crystal, symmetry, functional, result, measured
BaFe2Se3, Pnma, vdW-DF2, longitudinal speed of sound 3.08 km/s; transverse speed of sound 1.63 km/s; Debye temperature 177 K, "Debye temperature = 205 K (orthorhombic, double chains of edge-sharing FeSe4 tetrahedra, single crystal, calorimetric, heat capacity)"
chalcopyrite ZnGeAs2, -, DFT-LDA, volume 22 Å³/atom, volume = 22.40 Å³/atom (diffraction)